Calculated properties

Formula & Space group & Theory & Elastic constant C33 [GPa] & Elastic constant C44 [GPa] & Hill-averaged Poisson ratio & Isotropic aggregate VP [km/s] & Polycrystalline transverse sound velocity [km/s] & Debye temperature from elastic constants [K] & observed \\
\hline
VMo₄ & R3̄m, #166 & hybrid DFT (HSE06) & 408.4 & 152.8 & 0.301 & 6.774 & 3.617 & 489.0 & - \\
HfZrCSe & P63mc & DFT-PBEsol & 318.7 & 144.5 & 0.217 & 5.859 & 3.523 & 463.1 & - \\
LaNi₂P₂ & I4/mmm, #139 & DFT-PBEsol & 180.5 & 110.4 & 0.244 & 5.965 & 3.470 & 465.6 & Debye temperature 426 K (ThCr2Si2-type body-centred tetragonal, ceramic, calorimetric, low-temperature heat capacity) \\
V₄Pt & R3̄m, #166 & DFT-PBEsol & 360.4 & 107.0 & 0.327 & 5.895 & 2.988 & 421.8 & - \\